Simulation summary

At the DFT (PBE) level, rock-salt yttrium monoantimonide shows a K0 of 61 GPa. Experimentally, it has a bulk modulus of 58 GPa. At the revPBE level, KEuPt2As2 in P-3m1 shows a highest spin moment of any atom of 6.558 μ_B. According to PBE+U, VZnTlO4 in No. 4 has an enthalpy of formation of -1.99 eV/atom. According to DFT-LDA, InSn5Cu3Au3 in No. 156 has a calculated E_gap of 0.00 eV. At the DFT (r2SCAN) level, Ge5Si11 in Pm (+1% biaxial strain in the (010) plane) shows a lattice parameter along the a axis of 6.778 angstrom, a cell parameter along the b axis of 3.863 angstrom, a unit cell dimension c of 12.95 angstrom, a crystallographic density Dx of 3.291 g/cm^3, a mean NN distance of 2.379 angstrom and a shortest Ge–neighbor distance in the first coordination shell of 2.391 angstrom. At the DFT-LDA level, Ag5PS4Cl2 in No. 38 (under biaxial strain of -1.6% in the (010) plane) shows an atomic volume of 19.3 Å³ per atom. As measured, unstrained Ag5PS4Cl2 (Amm2) has a volume of 21.53 Å³/atom (diffraction). At the PET-OMAD-S (machine-learned potential) level, Ge3Hf3N8 in R3 shows an elastic stiffness coefficient c11 of 195.1 GPa, an elastic stiffness coefficient c12 of 105.8 GPa, an elastic stiffness coefficient c13 of 120.4 GPa, an elastic stiffness coefficient c33 of 278.4 GPa and an elastic stiffness coefficient c44 of 38.24 GPa. According to DFT (PBE), a nanosheet of MoNbSe4 (biaxial in-plane strain ε = +2.25%) has a density of states N(E) averaged over approximately EF ± 0.2 eV of 0.574 states/eV per atom, an energy relative to the unstrained structure of 11.32 meV per atom and a mean in-plane stress (σxx + σyy)/2 (negative in compression) of 2.453 N/m. According to DFT (PBE), scandium orthoniobate (ScNbO4) in No. 115 has an atomic volume of 10.8 Å³ per atom. According to SevenNet-0 (machine-learned potential), CoPt8Fe7 in No. 65 has an atomic volume of 13.9 Å³ per atom. At the revTPSS level, ZnNb3 in No. 25 (remark: doubtful: it includes the strain energy of another functional's geometry) shows an enthalpy of formation of 0.14 eV/atom. According to DFT (r2SCAN), ScSrGeH in No. 187 has a VRH shear modulus G of 31.21 GPa, a modulus of elasticity (Hill average) of 78.59 GPa, a Poisson's ratio (Voigt–Reuss–Hill average) of 0.259, a longitudinal acoustic velocity (polycrystalline average) of 4.852 km/s, a speed of sound (shear waves, polycrystal) of 2.767 km/s and a Debye characteristic temperature from elastic data of 331.9 K. According to DFT-LDA, SnVS3Se in No. 156 has a net magnetic moment μ of 0.17 μB/atom. According to DFT (PBE), NiIrRu2Si8 in No. 160 (under 10 GPa pressure) has a ΔV/V of -5.519 %. According to DFT (PBE), Ga4CdMgO8 in No. 216 (under biaxial strain of +2% in the (001) plane) has a wavenumber of the lowest-lying optical phonon at the Brillouin zone centre (negative if imaginary) of 113.8 1/cm, a mean clamped-ion dielectric constant of 4.183 and a n∞ (orientational average) of 2.045. At the DFT (PBEsol) level, a nanosheet of Mo4SSeTe6 (biaxial in-plane strain ε = +3%) shows a density of states N(E) averaged over approximately EF ± 0.2 eV of 0.301 states/eV per atom, an energy relative to the unstrained structure of 19.65 meV per atom and a mean in-plane stress (σxx + σyy)/2 (negative in compression) of 5.862 N/m. At the SevenNet-0 (machine-learned potential) level, Ta6CN2 in No. 149 (remark: without LO-TO splitting) shows a highest Γ-point phonon frequency of 549 1/cm. At the PBE+U level, Ag4Cr3LiO8 in No. 166 shows a net magnetic moment μ of 0.47 μB/atom. At the LDA+SOC level, hafnium(IV) telluride (HfTe2) in No. 164 shows a density of states N(E) averaged over approximately EF ± 0.2 eV of 0.317 states/eV per atom and a mean Fermi velocity ⟨vF⟩ of 5.077 10⁵ m/s. According to LAK, Zr2NbO6 in No. 139 (under biaxial strain of +2.4% in the (110) plane) has a calculated E_gap of 0.00 eV. According to EAM (force field), Pt3Co3Fe2 in No. 115 (uniaxial strain ε = -1.2% along [001]) has an atomic volume of 12.3 Å³ per atom. At the DFT (PBE) level, Ru2PtNiGe4 in Pm (+0.8% biaxial strain in the (001) plane) shows an atomic volume of 15.2 Å³ per atom. At the DFT (PBEsol) level, Hf5W3Si6Ge2 in No. 25 (uniaxial strain ε = +2.4% along [010]) shows a longest Ge bond length in the first coordination shell of 3.165 angstrom and a ⟨ε⊥⟩ of -1.101 %. According to SevenNet-l3i5 (machine-learned potential), Ge3Si3N8 in No. 5 (under biaxial strain of +1% in the (010) plane) has an energy relative to the unstrained structure of 1.998 meV per atom and an average in-plane stress (σxx + σyy)/2 (tensile > 0) of 3.009 GPa.